Simulation summary

Within PET-MAD-S 1.6+D3(BJ) (machine-learned potential), orthorhombic C2Cl2FNS (space group P212121, no. 19) is found to have a volume of 20 Å³/atom. Measurements on it find a volume of 20.56 Å³/atom (193 K, diffraction).
Within N12, trigonal Zn5HgSe3Te3 (space group P3m1, no. 156) (+2.25% shear strain between [11-20] and [1-100]) is found to have a theoretical band gap of 0.3 eV.
tetragonal GdAgOTe (space group P4/nmm, no. 129) was studied in DFT-r2SCAN, where its bulk modulus equals 75 GPa.
Within HSE06+D3, monoclinic C4H4N6Te5 (space group P21/c, no. 14) is found to have a theoretical band gap of 1.3 eV.
Within DFT-PBEsol, BaGdO6I (space group P312) is found to have an electron effective mass of 0.57 m_e.
Sr2RuAlO6 (space group Fm-3m) (+1% biaxial strain in the (001) plane) was studied in DFT-PBEsol (remark: not the ground state), where its magnetic moment equals 0.3 μB/atom.
monoclinic La2C2P4ClF (space group Pm, no. 6) was studied in DFT-HSE06, where its mean distance from the P site to its first shell of neighbours equals 1.632 Å.
Within DFT-r2SCAN, Li2MgNi3H9 (space group P-3m1) (+3% biaxial strain in the (0001) plane, other dimensions held) (remark: doubtful) is found to have an energy relative to the unstrained cell of 8.622 meV/atom.